First-principles data

We ran HSE06 on K2Hg3Se4 (potassium mercury selenide) (space group C222, No. 21) and found that its volume is 30.3 Å³ per atom. When La5Cu3O11 (space group P4/mmm) is calculated with PBE, the largest atomic moment is 0.24 μB, the magnetisation is 0.00 T, the size of the spin polarisation at Fermi level is 0.0 % and the lead of parallel spins over the best other order is -3.4 meV per magnetic atom. We ran r2SCAN+rVV10 on BaHgF4 (space group I4/mcm) and found that its volume is 17.4 Å³ per atom. We ran r2SCAN on Ca3BN3 (space group P4/mmm, No. 123) and found that its calculated gap's slope with the logarithm of the volume is -0.18 eV, its gap's slope with pressure is 2.0 meV per GPa and its calculated least direct gap's slope with the logarithm of the volume is -0.22 eV. When VP2O7 (space group Cm, No. 8) is calculated with PBE, the energy of formation is -1.85 eV per atom. When KNbCl6 (space group P312) is calculated with HSE06, the calculated band gap is 3.49 eV. When CrVO3 (chromium vanadium oxide) (space group R32, No. 155) is calculated with r2SCAN+U, the largest atomic moment is 2.42 μB, the magnetisation is 0.00 T and the lead of parallel spins over the best other order is -33 meV per magnetic atom. When Ti2Mn2SiC3 (space group P63/mmc) is calculated with r2SCAN, the net moment is 0.00 μB per atom. When Li2WO4-IV (space group C2/c) is calculated with PBE, the volume is 10.5 Å³ per atom. Experimentally, it has a volume of 10.36 Å³/atom (diffraction). When SrAuP (strontium gold phosphide) (space group P-6m2, No. 187) is calculated with r2SCAN, the density is 7.51 g/cm³, the cohesive energy is 3.90 eV/atom and the states at Fermi level is 0.22 per eV per atom. When Sr2CoRuO6 (strontium cobalt ruthenium oxide) (space group C2/m, No. 12) is calculated with r2SCAN+U, the density is 5.98 g/cm³ and the energy above competing phases is -4 meV/atom. We ran r2SCAN on Mg3Ni4O8 (magnesium nickel oxide) (space group R-3m, No. 166) and found that its net moment is 0.00 μB per atom. When intermetallic Y2ScIn3 (space group P4/mmm, No. 123) is calculated with PBE, the density is 6.20 g/cm³, the cohesive energy is 3.72 eV/atom and the states at Fermi level is 0.60 per eV per atom. We ran r2SCAN on orthorhombic SnSe (space group Pnma, No. 62) and found that its energy of formation is -0.46 eV per atom. In experiments on it, the formation enthalpy is -91 kJ/mol. We ran r2SCAN on LiGaSn2 (space group I41/amd) and found that its energy of formation is -0.14 eV per atom. When Th2(CN2)N2 (space group P-3m1) is calculated with HSE06, the calculated band gap is 3.14 eV. When Ag3PO4 (space group Cm) is calculated with HSE06, the calculated band gap is 1.67 eV. When LuCo3B2 (lutetium cobalt boride) (space group P6/mmm, No. 191) is calculated with r2SCAN, the density is 9.90 g/cm³, the energy above competing phases is 7 meV/atom, the cohesive energy is 5.59 eV/atom and the states at Fermi level is 0.35 per eV per atom. We ran r2SCAN on AgRhSe2 (silver rhodium selenide) (space group R-3m, No. 166) and found that its net moment is 0.00 μB per atom. We ran r2SCAN+rVV10 on YTh2H6 (yttrium thorium hydride) (space group I4/mmm, No. 139) and found that its shear modulus is 37 GPa and its Young's modulus is 98 GPa. We ran r2SCAN on intermetallic LiMnPd2 (space group Fm-3m, No. 225) and found that its density is 8.08 g/cm³, its energy above competing phases is 6 meV/atom, its cohesive energy is 3.73 eV/atom and its states at Fermi level is 0.22 per eV per atom. When intermetallic Np3Ir3Ga8 (space group Imm2, No. 44) is calculated with r2SCAN, the energy of formation is -0.63 eV per atom. We ran r2SCAN, on the structure from r2SCAN, of the electrons alone on CaLiC2N (space group Cm, No. 8) and found that its refractive index in r2SCAN is 2.091 and its birefringence in r2SCAN is 0.482. We ran PBE on Sc2As (scandium arsenide) (space group P4/nmm, No. 129) and found that its volume is 20.0 Å³ per atom.